Calculated properties

ordered In$_{0.5}$Ga$_{0.5}$P$_{0.5}$As$_{0.5}$ (Pmm2, no. 25), (001) in-plane biaxial strain of -0.75%; HSE; computed lowest direct bandgap 0.919 eV
ordered PbHf$_{0.5}$Ti$_{0.5}$O$_3$ (P4mm, no. 99); HSE; computed lowest direct bandgap 4.014 eV
h-BN (P63/mmc), +1.5% biaxial strain in the (0001) plane; rev-vdW-DF2; lattice parameter a 2.548 angstrom; unit-cell parameter c 6.564 angstrom; theoretical density 2.234 g cm⁻³; mean NN distance 1.471 angstrom; shortest center-to-vertex distance in the N coordination polyhedron 1.471 angstrom; distance from nitrogen to the furthest atom in its first coordination sphere 1.471 angstrom; vs measured: unstrained BN (hexagonal, P63/mmc): a = 2.5, c = 6.66 Å (298 K), density = 2.25 g/cm³ (theoretical)
NbCoNiSi2 (I-4m2); PET-OMat-S (machine-learned potential); volume per atom 13 A^3/atom
1T-titanium ditelluride; MACE-MPA-0 (machine-learned potential); wavenumber of the lowest-lying optical phonon at the Brillouin zone centre (negative if imaginary) 86.88 1/cm
Mo$_2$CoAl (F-43m, no. 216), in the Cr$_2$CoAl lattice; DFT-LDA; mean Fermi velocity ⟨v$_F$⟩ 3.090 10⁵ m/s; largest atomic spin magnetic moment 0.000 μB
TiSnS3Se (P3m1); rVV10; wavenumber of the lowest-lying optical phonon at the Brillouin zone centre (negative if imaginary) 25.02 1/cm
ordered Ta$_{0.5}$Nb$_{0.5}$VO$_5$ (Pm, no. 6), +2.4% biaxial strain parallel to (100), zero out-of-plane strain; PET-OMAD-S (machine-learned potential); strain energy E$_s$ 17.84 meV per atom; average in-plane normal stress (+ tensile, − compressive) 8.546 GPa
TeMoO$_6$ (P4/mbm, no. 127), at 20 GPa; r²SCAN; dilatation ΔV/V -9.992 %
ordered Ba$_{1.5}$Sr$_{0.5}$SnO$_4$ (Amm2, no. 38); rigid-ion Morse (force field) (remark: without LO-TO splitting); highest-frequency Γ mode without LO–TO splitting 818 1/cm
CoNi$_3$Si$_8$ (Pm-3m, no. 221), -1.5% biaxial strain parallel to (111), zero out-of-plane strain; GGA-PBE; strain energy E$_s$ 7.462 meV per atom; average in-plane normal stress (+ tensile, − compressive) -6.083 GPa
CSiO$_4$ (P2$_1$, no. 4); GGA-PBE; hole effective mass m$_h$* harmonically averaged over directions 2.671 m₀
ScCu$_2$InO$_4$ (P2/m, no. 10); GGA-PBE; electron effective mass 0.65 m₀
Al3C2F (P-4m2); PET-OMat-S (machine-learned potential); wavenumber of the lowest-lying optical phonon at the Brillouin zone centre (negative if imaginary) -134.4 1/cm
CuO (P63/mmc); PBE+D3(BJ) (remark: doubtful); unit-cell parameter c 17.00 angstrom
AgAuSn (I4/mmm, no. 139), under uniaxial strain of +3% in the [110] direction, other dimensions fixed; GGA-PBEsol (remark: doubtful); strain energy E$_s$ 8.027 meV per atom
Y$_2$Ti$_2$O$_3$S$_3$ (P-4m2, no. 115); GGA-PBE; computed band gap 0.0 eV
Cs$_2$SrV$_4$O$_{12}$ (P4/mmm, no. 123); GGA-PBEsol; electron effective mass 2.20 m₀
silver(I) bromide (AgBr) (F-43m, no. 216), (001) in-plane biaxial strain of +1.5%; GFN1-xTB (tight binding); hole effective mass m$_h$* harmonically averaged over directions 1.328 m₀; strain energy E$_s$ 0.817 meV per atom; average in-plane normal stress (+ tensile, − compressive) 0.280 GPa; vs measured: unstrained AgBr (Fm-3m): hole mass = 1.71 m_e (single crystal, polaron mass; one of two values from band anisotropy, cyclotron resonance)
ordered Ba$_{0.5}$Ca$_{0.5}$TiO$_3$ (Fm-3m, no. 225), in the BaSrTi$_2$O$_6$ lattice; GGA-PBE; bulk modulus B$_0$ 155 GPa
β-lithium sulphate (P2$_1$/c, no. 14); GGA-PBE; lattice parameter a 8.534 angstrom; unit-cell edge length b 5.009 angstrom; unit-cell parameter c 8.348 angstrom; theoretical density 2.148 g cm⁻³; mean NN distance 1.619 angstrom; β (conventional cell) 107.7 degrees; vs measured: a = 8.474 Å (diffraction, on the paper's own axes), density = 2.22 g/cm³ (298 K)
ordered NiGe$_{0.25}$Si$_{0.75}$ (R3, no. 146), -1.2% uniaxial deformation along [1-100]; DFT-LDA; computed band gap 0.0 eV
PbSnSSe (Amm2), +1.6% uniaxial strain along [100], other dimensions held; r2SCAN+rVV10; computed band gap 1.0 eV
Sr$_3$Cd (Fm-3m, no. 225); PW91 (remark: without LO-TO splitting); highest-frequency Γ mode without LO–TO splitting 119 1/cm